Q: What does HISS give for RhCo$_{4}$Ga$_{5}$ [No. 123]?
A: The computed band gap E$_{g}$ is 0.00 eV.

Q: What does vdW-DF3-opt2 give for a Ge$_\text{i}$[0] center in SnGe$_{13}$ [No. 44] (supercell size: 28 atoms)?
A: The density of electronic states g(E) within roughly 0.4 eV on either side of the Fermi level is 0.268 states/eV per atom.

Q: What does DFT (LDA) give for a sheet of CdHgTe2 [P21/c] (2 layers)?
A: The valence band maximum below the vacuum level is 5.28 eV.

Task: estimate the DFT-HSE06 result for an As$_\text{i}$[0] center in In$_{5}$GaP$_{4}$As$_{2}$ [No. 156] (supercell size: 36 atoms) (remark: doubtful).
Answer: total magnetic moment per cell 0.000 Bohr magnetons and maximum site-projected spin moment 0.000 Bohr magnetons

Task: estimate the MACE-MPA-0 (machine-learned potential) result for Ru3Ir2Co [P-3m1].
Answer: mean atomic volume 13.8 A^3/atom

Task: estimate the r²SCAN+SOC result for Ba_Sr in AlTiSr2O6 [Fm-3m, No. 225] (1 in 8).
Answer: density of electronic states g(E) within roughly 0.4 eV on either side of the Fermi level 0.485 states/eV per atom

Q: What does DFT-PBEsol give for YRu$_{4}$Sn$_{6}$ [No. 121]?
A: The density of electronic states g(E) within roughly 0.4 eV on either side of the Fermi level is 0.591 states/eV per atom.

Task: estimate the PET-OMAD-S (machine-learned potential) result for the (10$\bar{1}$0) surface of TaAu$_{5}$ [No. 189] (t$_{film}$ = 4.3 Å).
Answer: surface energy 1.51 J/m2

Task: estimate the DFT (LDA) result for Cr4ZnGaS8 [I-4m2].
Answer: density of electronic states g(E) within roughly 0.4 eV on either side of the Fermi level 0.368 states/eV per atom, spin polarization around the Fermi energy 21.02 % and maximum site-projected spin moment 3.177 Bohr magnetons

Task: estimate the HSE12 result for a neutral Te vacancy (site 2 of 2) in Cd5Se2Te3 [Imm2] (30-atom cell).
Answer: computed largest E$_{g}$ near the Fermi energy 1.869 eV and computed electronic gap between occupied and empty levels 1.869 eV
Experiment gives undoped CdSe0.4Te0.6 (alloy) a band gap of 1.32 eV (minimum of gap versus composition).

Q: What does DFT-r2SCAN give for a Pb$_\text{Mg}$ center in MgYPd$_{2}$ [No. 123] (substituted fraction x = 1/8)?
A: The ΔE$_{sub}$ is 0.79 eV.

Q: What does PET-OMat-S (machine-learned potential) give for a Pt$_\text{Si}$ center in chalcopyrite MgSiAs$_{2}$ (substituted fraction x = 1/16)?
A: The ΔE$_{sub}$ is 1.34 eV.

Q: What does DFT-PBEsol give for a F$_\text{i}$[0] center in Hg$_{3}$S$_{2}$F$_{2}$ [No. 199] (supercell size: 28 atoms)?
A: The computed electronic gap between occupied and empty levels is 0.458 eV.

Task: estimate the DFT-r2SCAN result for the (110) surface of MgPt5Zn4 [P4/mmm] (8.1 Å film).
Answer: surface energy 1.74 J/m2

Task: estimate the TM result for the (100) surface of BaSrCdAs2 [Cmc21] (6.7 Å film).
Answer: valence band maximum below the vacuum level 3.69 eV

Task: estimate the r²SCAN+D3(BJ) result for S substituting for Te in SiTe [Cmc21] (4.17% S).
Answer: computed largest E$_{g}$ near the Fermi energy 0.712 eV and computed electronic gap between occupied and empty levels 0.712 eV
When undoped SiTe (amorphous) is measured, the optical gap is 1.24 eV (mobility edge to mobility edge transition, pump-probe reflectivity).

Task: estimate the DFT-r2SCAN result for the (010) surface of Ni$_{7}$In$_{3}$ [No. 12] (t$_{film}$ = 7.6 Å).
Answer: density of electronic states g(E) within roughly 0.2 eV on either side of the Fermi level 1.009 states/eV per atom

Q: What does r²SCAN+SOC give for a Sb$_\text{Si}$ center in La$_{3}$CuAl$_{3}$Si$_{2}$ [No. 157] (substituted fraction x = 1/6)?
A: The density of electronic states g(E) within roughly 0.4 eV on either side of the Fermi level is 0.412 states/eV per atom.

Q: What does MACE-MPA-0+D3(BJ) (machine-learned potential) give for Cd2GeSiP4 [I-4]?
A: The compression modulus is 81 GPa.

Q: What does DFT-r2SCAN give for triclinic RuP$_{4}$?
A: The mean atomic volume is 15.6 A^3/atom.
Measurements on it find a volume of 15.44 Å³/atom (diffraction).

Task: estimate the DFT-HSE06 result for In$_{3}$Ga$_{2}$P$_{5}$ [No. 119].
Answer: computed lowest direct band-gap energy E$_{dir}$ 1.761 eV

Task: estimate the HISS result for La$_{2}$Cu$_{4}$AlSn$_{3}$ [No. 115].
Answer: density of electronic states g(E) within roughly 0.4 eV on either side of the Fermi level 0.307 states/eV per atom

Q: What does DFT-PBEsol give for the (110) surface of ZrTaIr$_{2}$ [No. 123] (t$_{film}$ = 4.2 Å)?
A: The surface energy is 2.43 J/m2.

Task: estimate the HISS result for CrRu5Si4 [P4/mmm] (remark: not the ground state).
Answer: density of electronic states g(E) within roughly 0.2 eV on either side of the Fermi level 0.191 states/eV per atom and maximum site-projected spin moment 3.172 Bohr magnetons

Q: What does MS-PBEl give for SrZn2GaGe [Fmm2]?
A: The density of electronic states g(E) within roughly 0.4 eV on either side of the Fermi level is 0.239 states/eV per atom.

Task: estimate the DFT-HSE06 result for a Pd$_\text{Zr}$ center (4-fold site) in Zr$_{3}$GeO$_{8}$ [No. 121] (substituted fraction x = 1/12).
Answer: computed largest E$_{g}$ near the Fermi energy 3.120 eV and computed electronic gap between occupied and empty levels 3.120 eV

Task: estimate the DFT-r2SCAN result for MgCd$_{2}$Se$_{2}$Te [No. 36].
Answer: density ρ 4.943 g/cc, mean nearest-neighbour (NN) spacing 2.649 Å, lattice parameter a 4.398 Å, b 22.83 Å, unit-cell parameter c 7.155 Å and mean nearest-neighbour (NN) distance of cadmium for a coordination number of 4 2.742 Å

Task: estimate the AM05 result for CoNiAgAl$_{3}$ [No. 139].
Answer: formation enthalpy -0.45 eV atom⁻¹

Task: estimate the PET-OMat-S (machine-learned potential) result for AlInGaTe$_{3}$ [No. 12] (remark: doubtful: the cell and its end members may not have kept one structure).
Answer: energy of mixing ΔE$_{mix}$ (reference states: In$_{2}$GaTe$_{3}$ and Al$_{2}$GaTe$_{3}$, both in space group C2/m) -3.309 meV/atom

Task: estimate the DFT-PBEsol result for the (100) surface of RbCa$_{2}$Cl$_{5}$ [No. 71] (t$_{film}$ = 4.2 Å).
Answer: computed lowest direct band-gap energy E$_{dir}$ 4.804 eV

Task: estimate the TPSS result for Al$_{5}$PAsSb$_{3}$ [No. 160].
Answer: electron effective mass 0.15 m0

Q: What does PBEsol+DMFT give for Mn substituting for Al in Ta2AlC MAX phase [P63/mmc] (12.5% Mn)?
A: The largest long-lived d-shell local moment in the paramagnetic state is 3.313 Bohr magnetons and the highest instantaneous on-site magnetic moment of the d electrons is 3.529 Bohr magnetons.